Calculated properties

| Crystal | Space group | System | measured | Method | Remark | Mean atomic volume [Å3/atom] |
|---|---|---|---|---|---|---|
| C1 Ca2 La1 P1 | No. 99 | - | - | r²SCAN | - | 25.6 |
| CrB-type CuZr | - | -1.5% biaxial strain in the (100) plane | - | PBEsol | - | 16.7 |
| Ca2ZrPbO6 | P4/mmm | - | - | MACE-MPA-0+D3(BJ) (machine-learned potential) | - | 14.6 |
| Cl9 K3 Sb2 | No. 150 | +3% biaxial strain in the (0001) plane | - | MACE-MPA-0 (machine-learned potential) | - | 35.6 |
| As3 Ga2 In4 P3 | No. 8 | - | - | PBEsol | - | 24.9 |
| Cd1 Pb1 S2 | No. 166 | - | - | PBEsol | - | 22.6 |
| Al3 N8 Sc5 | No. 156 | - | - | PBEsol | - | 12.0 |
| MgLa2ZrO6 | P21/c | -0.75% uniaxial strain along [100] | - | MACE-MPA-0 (machine-learned potential) | - | 13.6 |
| cristobalite-type boron arsenate | No. 82 | +3% biaxial strain in the (001) plane | unstrained BAsO4 (I-4): volume 11.26 Å³/atom (diffraction) | PET-OMat-S (machine-learned potential) | - | 12.5 |
| B2 IrAl | - | - | - | r²SCAN | - | 13.4 |
| As2 S1 Te2 | No. 160 | - | - | revPBE+D3(BJ) | - | 23.5 |
| hexagonal close-packed niobium metal | - | - | Nb (Im-3m): volume 18.07 Å³/atom (diffraction) | PET-OMAD-S (machine-learned potential) | - | 18.0 |
| Bi6 Se5 Te1 | No. 156 | -1% biaxial strain in the (0001) plane | - | PET-OMAD-S+D3(BJ) (machine-learned potential) | - | 27.9 |
| Cd1 Mg1 O4 Zn2 | No. 6 | - | - | vdW-DF-C09 | - | 13.4 |
| TaNbN2 | P-6 | - | - | PET-OMat-S (machine-learned potential) | - | 11.6 |
| LaB6 | Pm-3m | - | volume 10.26 Å³/atom (diffraction) | PET-OMAD-S (machine-learned potential) | - | 10.3 |
| N8 Si5 Ti1 | No. 82 | - | - | GFN1-xTB (tight binding) | - | 10.4 |
| Ge1 Mg2 O6 Sn1 | No. 8 | -0.8% biaxial strain in the (100) plane | - | rigid-ion Morse (force field) | - | 11.8 |
| Fe4Co | I4/mmm | - | - | MEAM (force field) | - | 11.7 |
| Cs2YAsSe | P-6m2 | +0.8% uniaxial strain along [11-20] | - | PET-OMat-S (machine-learned potential) | doubtful: it relaxed to a cell whose proportions differ from the given one's by over 8% | 49.3 |
| Ga2Al2AsSb3 | R3m | - | - | r²SCAN | - | 27.5 |
| monoclinic yttrium(III) oxide | No. 12 | - | Y2O3 (Ia-3): volume 14.81 Å³/atom (diffraction) | MACE-MPA-0 (machine-learned potential) | - | 14.1 |
| wurtzite InP | P63mc | - | InP (F-43m): volume 25.03 Å³/atom (diffraction) | PBE | - | 26.4 |
| LiLaCr2O6 | Pmc21 | - | - | PBE+U | - | 11.1 |